First-principles data

According to v2-sregTM, NiGeF4 (space group Pmn21) has a net magnetic moment μ of 0.33 μB per atom.
As measured, CoPt3 (Pm-3m) has a saturation moment per atom of 0.7 μB. According to WC, CoPt3 (space group Pm-3m, No. 221) has a net magnetic moment μ of 0.68 μB per atom.
At the HISS level, MgVO3 (space group R-3, No. 148) (magnetic moments reversed on every other (10-10) plane) shows a net magnetic moment μ of 0.00 μB per atom.
At the HSE06 level, RhCo3N (space group Pm-3m, No. 221) shows a net magnetic moment μ of 1.39 μB per atom.
At the TPSS level, CrPd9Au2 (space group I4/mmm, No. 139) (remark: doubtful) shows a net magnetic moment μ of 0.27 μB per atom.
At the r²SCAN level, KLaFeCl6 (space group P312, No. 149) shows a net magnetic moment μ of 0.44 μB per atom.
At the HISS level, SrMnGe (space group P4/nmm, No. 129) shows a net magnetic moment μ of 1.37 μB per atom.
According to HSE06, Lu2Mn2O3Se2 (space group I4/mmm, No. 139) (in the Lu2Fe2O3Se2 lattice) has a net magnetic moment μ of 1.11 μB per atom.